DFT results

When TiZrSr$_{2}$O$_{6}$(100) [I4/m, No. 87] (5.6 Å film) is calculated with LDA+U, the electron affinity (EA) is 1.4 eV. When a free-standing 2D crystal of WSSe [R3m, No. 160] (1 layer) is calculated with HSEsol (remark: doubtful), the electron affinity (EA) is 3.2 eV. We ran DFT (LDA) on a free-standing 2D crystal of LaOI [P4/nmm, No. 129] (1 layer) and found that its electron affinity (EA) is 3.0 eV. Experiment gives NaBr (Fm-3m) an electron affinity of 0.4 eV (experimental parameter quoted from the review by Poole et al.). When rock-salt NaBr(110) [Fm$\bar{3}$m, No. 225] (12.5 Å film) is calculated with DFT (r2SCAN), the electron affinity (EA) is 1.8 eV. Measurements on InCuSe2 (chalcopyrite, I-42d) find an electron affinity of 4.58 eV (300 K). We ran WC on alpha-InCuSe$_{2}$(110) (4.1 Å film) and found that its electron affinity (EA) is 3.8 eV. In the lab, CuI (F-43m) shows an electron affinity of 3 eV. When wurtzite CuI(10$\bar{1}$0) [P6$_{3}$mc, No. 186] (14.9 Å film) is calculated with hybrid DFT (HSE06), the electron affinity (EA) is 2.9 eV. When rock-salt CsCl(001) (10.3 Å film) is calculated with PBE+D3, the electron affinity (EA) is 0.5 eV. We ran DFT (LDA) on a thin film exposing the (10$\bar{1}$0) face of AlAs (about 14 Å thick) and found that its electron affinity (EA) is 4.0 eV. We ran optB86b-vdW on c-Si(001) (17.8 Å film, hydrogen-capped) and found that its electron affinity (EA) is 4.1 eV. When a neutral Bi-on-Sb antisite in a sheet of BiSbTe3 (20-atom cell) is calculated with HSE06@PBE, the electron affinity (EA) is 4.1 eV. When Ga$_{3}$As$_{2}$Sb(11$\bar{2}$0) [P3m1, No. 156] (6.2 Å film) is calculated with HSEsol, the electron affinity (EA) is 4.7 eV. We ran DFT (LDA) on a thin film exposing the (010) face of AuSe (about 8 Å thick, with Ag for the outermost Au) and found that its electron affinity (EA) is 4.6 eV. We ran HSE06@PBE on the (100) surface of Mg2ZnO3 [C2/m] (12.8 Å film) and found that its electron affinity (EA) is 2.4 eV. We ran rev-vdW-DF2 on a free-standing 2D crystal of GeSb$_{2}$Se$_{2}$Te$_{2}$ [R3m, No. 160] (1 layer) (remark: doubtful) and found that its electron affinity (EA) is 4.9 eV. In experiments on SiO2 (amorphous), the electron affinity is 0.9 eV (298 K). We ran HSEsol on alpha-quartz SiO$_{2}$(0001) [P3$_{1}$21, No. 152] (9.2 Å film) and found that its electron affinity (EA) is 4.4 eV. When a free-standing 2D crystal of ZrHfSe$_{3}$Te [Pm, No. 6] (1 layer) is calculated with r²SCAN+rVV10, the electron affinity (EA) is 5.0 eV.